First-principles data

C6H8Cl2N2Ni (P2/c, no. 13) was studied in rVV10 (remark: doubtful), where its harmonic mean of the directional hole effective masses equals 2.396 m_0.
Nb3Zr2W3 (Immm) (on the lattice of Nb3V2W3) was studied in PET-MAD-S 1.6 (machine-learned potential), where its Hill shear modulus equals 61.17 GPa, its modulus of elasticity (Hill average) equals 167.5 GPa, its Hill-averaged Poisson ratio equals 0.369, its polycrystalline longitudinal elastic wave velocity v_l equals 4.777 km/s, its v_t (polycrystal) equals 2.176 km/s and its Debye characteristic temperature from elastic data equals 288.2 K.
Nb2Ta4Mo3 (P-3m1, no. 164) was studied in SevenNet-0 (machine-learned potential), where its ΔH_f equals -0.19 eV atom⁻¹.
HfTi4N5 (I4/mmm, no. 139) (+1.5% uniaxial strain along [110]) was studied in DFT (PBEsol), where its atomic volume equals 9.9 Å³/atom.
Zn7InN2 (P4/mmm) was studied in MACE-MPA-0 (machine-learned potential), where its lowest ω_opt(Γ) (< 0 if imaginary) equals 18.13 cm^-1.
Within PET-OMat-S (machine-learned potential), LuMn2Al5 (I4/mmm, no. 139) is found to have a bulk elastic modulus of 94 GPa.
VRh (Cmmm, no. 65) was studied in r2SCAN meta-GGA, where its average DOS within approximately ±0.2 eV of the Fermi level equals 0.598 states/eV per atom and its Fermi velocity averaged over the Fermi surface equals 3.103 10⁵ m/s.
perovskite zinc metagermanate (Pnma, no. 62) was studied in r2SCAN meta-GGA, where its ΔH_f equals -1.71 eV atom⁻¹.
C22H8S6 (P-1) was studied in HISS (remark: doubtful), where its CBM effective mass equals 2.97 m_0.
Na3VTe4 (P-43m) was studied in TASK, where its calculated direct band gap equals 1.725 eV.
mercuric oxide (HgO) (P6_3mc, no. 186) was studied in DFT (PBEsol), where its optical reflectance for 589 nm light equals 23.93 %, its real part of the complex refractive index at 589 nm equals 2.430, its optical extinction coefficient at a wavelength of 589 nm equals 1.006, its real part of the complex refractive index at 193 nm equals 2.032 and its optical extinction coefficient at a wavelength of 193 nm equals 0.610. In the lab, HgO (montroydite, orthorhombic, Pnma) shows a refractive index of 2.5 (at 589 nm, single value).
Ag7Pb (Fm-3m, no. 225) was studied in GFN1-xTB (tight binding), where its polycrystalline longitudinal elastic wave velocity v_l equals 3.658 km/s, its v_t (polycrystal) equals 1.470 km/s and its Debye characteristic temperature from elastic data equals 184.5 K.
Co2PtAl4 (R-3m, no. 166) was studied in EAM (force field), where its atomic volume equals 13.8 Å³/atom.
Ni7AuAl4 (Pm, no. 6) was studied in MACE-MPA-0 (machine-learned potential), where its bulk elastic modulus equals 166 GPa.
Within HSE06 hybrid DFT, Hf4B2GeZn (P-6m2) (on the lattice of Hf4C2GeZn) is found to have a calculated band gap of 0.00 eV.
Within rSCAN, PtCoSi4 (R-3m) is found to have an average DOS within approximately ±0.4 eV of the Fermi level of 0.208 states/eV per atom.
P4Te3 (R-3m) was studied in r2SCAN+D3(BJ), where its mass density equals 5.401 g/cm3, its average nearest-neighbor distance equals 2.632 Å, its unit cell dimension a equals 3.778 Å, its cell length c equals 75.60 Å and its avg. 1NN shell distance (P site) equals 2.649 Å.
La2Pd3Au4 (Fmmm, no. 69) (-1% biaxial strain in the (100) plane) was studied in DFT (PBEsol), where its atomic volume equals 19.1 Å³/atom.
C28H10F8Se4 (P2_1/c, no. 14) was studied in rVV10, where its ΔH_f equals -0.25 eV atom⁻¹.
C4H8N10O8 (P-1, no. 2) (-0.8% biaxial strain in the (010) plane) was studied in r2SCAN+D3(BJ), where its atomic volume equals 9.4 Å³/atom. As measured, unstrained C4H8N10O8 (P-1) has a volume of 9.79 Å³/atom (296 K, diffraction).
Within r2SCAN meta-GGA, zircon-type lutetium orthovanadate (+1.5% biaxial strain in the (001) plane) is found to have a strain energy per atom of 4.025 meV atom⁻¹ and an average of the two in-plane principal stresses (tension taken as positive) of 3.805 GPa.
Cd3MnTe4 (R3m, no. 160) was studied in AM05, where its magnetization M equals 0.62 μB per atom.
Na2SrSe2 (P-3m1, no. 164) was studied in HSE06 hybrid DFT, where its atomic volume equals 27.8 Å³/atom.
Within DFT-LDA, Hf2Co6B (Fm-3m, no. 225) is found to have an average DOS within approximately ±0.2 eV of the Fermi level of 0.974 states/eV per atom and a maximum spin magnetic moment on a single atom of 0.001 μB.
Within HSE06 hybrid DFT, CsSe3 (P-1, no. 2) (+0.8% uniaxial strain along [001]) is found to have a calculated band gap of 1.79 eV.
Within r2SCAN+D3(BJ), W2SnS6 (P3m1, no. 156) (-3% biaxial strain in the (0001) plane) is found to have a strain perpendicular to the (0001) plane of 1.294 %.
Within MACE-MPA-0 (machine-learned potential), Y5Ti3Sb8 (R-3m, no. 166) is found to have an atomic volume of 26.7 Å³/atom.
Within PET-OMAD-S (machine-learned potential), Hf2SiGe (Pmmm) is found to have an atomic volume of 17.7 Å³/atom.
Within DFT (PBEsol), hcp nickel is found to have an average DOS within approximately ±0.2 eV of the Fermi level of 2.007 states/eV per atom, a spin polarisation near the Fermi level of -83.11 %, a Hill shear modulus of 88.83 GPa, a modulus of elasticity (Hill average) of 235.7 GPa, a stiffness matrix element C11 of 371.5 GPa and a stiffness matrix element C12 of 166.6 GPa. As measured, Ni (Fm-3m) has a Young's modulus of 210 GPa (approximate). As measured, Ni (fcc, Fm-3m) has a shear modulus of 76 GPa.
Within r2SCAN+D3(BJ), V3Se4Te2 (P-6m2) is found to have a mass density of 5.886 g/cm3, an average nearest-neighbor distance of 2.565 Å, a unit cell dimension a of 3.415 Å, a cell length c of 20.22 Å and a mean bond length between the V site and its 6 nearest neighbours of 2.565 Å.
Within PET-OMat-S (machine-learned potential), NaAlSi (P4/nmm, no. 129) (+2% biaxial strain in the (001) plane) is found to have a strain energy per atom of 4.615 meV atom⁻¹ and an average of the two in-plane principal stresses (tension taken as positive) of 1.706 GPa.
Within DFT (PBEsol), CsLaSn2O6 (P4/mmm, no. 123) (remark: doubtful) is found to have a harmonic mean of the directional hole effective masses of 2.035 m_0.